Measurements on unstrained LiCl (NaCl structure, Fm-3m) find a band gap of 9.4 eV.
Q: What does GW (G0W0@PBE) give for B1 lithium chloride (+2% equibiaxial strain in (001), other strain components zero)?
A: The calculated energy band gap is 8.88 eV.

Task: estimate the rSCAN result for a 2D form of tungsten(IV) sulfide (WS₂) (isotropic in-plane strain of +2%).
Answer: calculated energy band gap 1.39 eV

Task: estimate the WC result for Ag2Al3 in P-3m1.
Answer: calculated energy band gap 0.00 eV

Q: What does HSE06 give for LaBiGa₂O₆ in I4̄2m?
A: The calculated energy band gap is 3.59 eV.

Task: estimate the LDA result for Pd₄Au₃Ag₂In₃ in P3̄m1 (pressurized to 9 GPa).
Answer: calculated energy band gap 0.00 eV

Task: estimate the r2SCAN+rVV10 result for ordered Zr₀.₂₅Ti₀.₇₅Si in Cmc2₁.
Answer: calculated energy band gap 0.00 eV

In experiments on Mg0.5Zn0.5O (alloy, P63mc), the band gap is 4.5 eV (film).
Task: estimate the HSE06@PBE result for ordered Mg₀.₅Zn₀.₅O in Pm.
Answer: calculated energy band gap 3.44 eV

When HfSiO4 (amorphous) is measured, the band gap is 6.0 eV.
Q: What does HSE06@PBE give for reidite-type hafnium(IV) silicate?
A: The calculated energy band gap is 6.94 eV.